According to r2SCAN+rVV10, CGe2PbSi2 in P3m1 ((0001)-plane biaxial strain: -1.6%) has a volume of 18.1 Å³ per atom. At the PBEsol level, NiPdSi4 in R-3m shows a volume of 14.5 Å³ per atom. At the PBE level, ClNPt2 in P-4m2 shows a volume of 15.8 Å³ per atom. At the PBEsol level, TaNb2P3 in Cm (Cm order with 50% unlike pairs) shows a volume of 15.5 Å³ per atom. Measurements on PtTe2 (P-3m1) find a volume of 24.43 Å³/atom (diffraction). According to LDA, PtTe2 in P-3m1 has a volume of 23.8 Å³ per atom. In experiments on KAlH4 (I41/a), the volume is 15.62 Å³/atom (diffraction). At the PBE level, KAlH4 in I-4m2 shows a volume of 16.1 Å³ per atom. Measurements on unstrained SrZrO3 (Pnma) find a volume of 13.79 Å³/atom (diffraction). At the rigid-ion Morse (force field) level, cubic SrZrO3 in Pm-3m (+3% biaxial strain in the (111) plane) shows a volume of 14.8 Å³ per atom. According to MACE-MPA-0 (machine-learned potential), NbReB in Fmmm has a volume of 12.4 Å³ per atom. In experiments on unstrained Sc3BSn (Pm-3m), the volume is 19.10 Å³/atom (diffraction). According to PET-OMat-S (machine-learned potential), Sc3BSn in Pm-3m (+2% uniaxial strain along [111]) has a volume of 20.4 Å³ per atom. According to r2SCAN, η-Cu2In in P63/mmc has a volume of 14.9 Å³ per atom. Measurements on unstrained SiC (P3m1) find a volume of 10.35 Å³/atom (diffraction). At the PET-MAD-S 1.6 (machine-learned potential) level, 14H-SiC in P3m1 (+1.6% uniaxial strain along [11-20]) shows a volume of 10.5 Å³ per atom. According to r2SCAN, PtRuTiW in P4mm has a volume of 15.3 Å³ per atom.